Simulation summary

rhombohedral antimony (space group R-3m), -2% [11-20] uniaxial strain | DFT (PBEsol) (remark: without LO-TO splitting) | top optical phonon 140 cm⁻¹ [lab value: unstrained Sb (R-3m): highest zone-centre phonon = 155.8 cm⁻¹ (single crystal, 7 K, femtosecond pump-probe reflectivity)]
Ga2PAs (space group C2), lattice fixed to that of In2PAs | DFT (PBE) (remark: without LO-TO splitting) | top optical phonon 258 cm⁻¹